Simulation summary

Task: estimate the PBEsol+D3(BJ) result for the (001) surface of GeSiO4 in P2_1/c (slab thickness = 7.0 Å).
Answer: theoretical smallest direct gap 2.944 eV

Task: estimate the HSE06@PBE result for a freestanding sheet of α-SnS (layer count 3).
Answer: theoretical smallest direct gap 1.852 eV
Experimentally, bulk SnS (orthorhombic, Pnma) has a smallest direct gap of 1.3 eV (bulk).

Q: What does LDA give for the (001) surface of CaC2-type BaO2 (slab thickness = 3.5 Å)?
A: The theoretical smallest direct gap is 2.730 eV.

Q: What does r2SCAN+rVV10 give for ScCu3In2O6 in C2/m?
A: The theoretical smallest direct gap is 1.406 eV.

Q: What does HSE06@PBE give for a freestanding sheet of Sn3SSe5 in Cm (1L nanosheet)?
A: The theoretical smallest direct gap is 1.486 eV.
In the lab, bulk Sn3SSe5 (alloy, P-3m1) shows an optical gap of 1.41 eV (300 K, piezoreflectance).

Q: What does PBE give for the (010) surface of HfZrO4 in P21/m (7.1 Å film)?
A: The theoretical smallest direct gap is 3.585 eV.

Q: What does PBE give for the (001) surface of pyrite-type CdSe2 (slab thickness = 10.1 Å)?
A: The theoretical smallest direct gap is 0.895 eV.

Q: What does HSE06@PBE give for Hf2ZrS6 in C2/m?
A: The theoretical smallest direct gap is 1.855 eV.